First-principles data

When Mo at the Ga position in chalcopyrite GaCuTe2 (1 in every 10 substituted) is calculated with HSE06, the substitutional energy is 2.72 eV.
When a P4N6O(010) slab (space group Pnnm) (6.9 Å slab) is calculated with HSE06, the EA is 3.74 eV.
When TiHf6N7 (space group R-3m) is calculated with PET-MAD-S 1.6 (machine-learned potential), the G_Hill is 133.8 GPa, the Hill-averaged Young's modulus is 336.2 GPa, the c11 is 396.5 GPa, the c12 is 122.2 GPa, the c13 is 169.6 GPa and the c33 is 359.4 GPa.
We ran PBEsol on MoRhCo2 (space group P3m1) and found that its c12 is 208.5 GPa, its c13 is 131.6 GPa, its c33 is 410.3 GPa, its c44 is 106.9 GPa, its largest atomic spin magnetic moment is 1.684 μ_B and its Poisson's ratio from the Hill-averaged bulk and shear moduli is 0.312.
We ran PBEsol on a neutral missing Pt atom (next to 2 Au and 10 Pt) in AuPt8 (space group I4/mmm) (periodic cell with 27 atoms) and found that its density of states within about 0.4 eV of the Fermi energy is 1.408 states/eV per atom.
We ran HISS on the (0001) surface of Co3Ga2Al2 (space group R-3m) (12.8 Å film) and found that its work function Φ is 4.75 eV.
When Mo2La2O7 (space group I41/amd) is calculated with optB88-vdW, the density of states within about 0.4 eV of the Fermi energy is 0.319 states/eV per atom, the spin polarization near EF is 84.32 % and the largest atomic spin magnetic moment is 1.653 μ_B.
We ran PBEsol+DMFT on a neutral Ni vacancy (6-fold site) in AuNi5Te8 (space group I-4m2) (28-atom cell) and found that its maximum PM-phase persistent d-shell moment is 0.112 μ_B and its maximum equal-time d-shell moment is 1.021 μ_B.
When a ZrNaS2(11-20) slab (space group R-3m) (9.1 Å slab) is calculated with PBEsol, the surface energy σ is 0.77 J/m2.
When MnFe2Ni3 (space group Amm2) is calculated with PBEsol+DMFT, the theoretical E_gap is 0.00 eV.
When Pt2BaAsSb (space group P21/m) is calculated with PBEsol, the theoretical E_gap is 0.00 eV.
When a neutral Rh-on-Cu antisite in Rh3Cu (space group P-6m2) (36-atom cell, Cu-rich) is calculated with HSE06 (remark: doubtful: it includes the strain energy of another functional's geometry), the formation enthalpy is -0.06 eV.
When a (110)-oriented film of AgW6 (thickness ≈ 8 Å, indexed as {521} in the underlying cubic cell, Re substituted for the outermost W) is calculated with r2SCAN, the work function Φ is 4.33 eV.
We ran HSE06 on the (11-20) surface of BaVRuO6 (space group P312) (5.1 Å film) (remark: not the ground state) and found that its largest atomic spin magnetic moment is 0.462 μ_B.
Experimentally, HgCu2I4 (I-42m) has a band gap of 1.96 eV (film, optical measurement). We ran EV93 on HgCu2I4 (space group P-42m) and found that its theoretical largest Eg near the Fermi energy is 1.141 eV and its theoretical HOMO-LUMO gap is 0.557 eV.
We ran MACE-MPA-0 (machine-learned potential) on Ni2PtPdFe3 (space group P-1) and found that its enthalpy of formation is -0.07 eV/atom.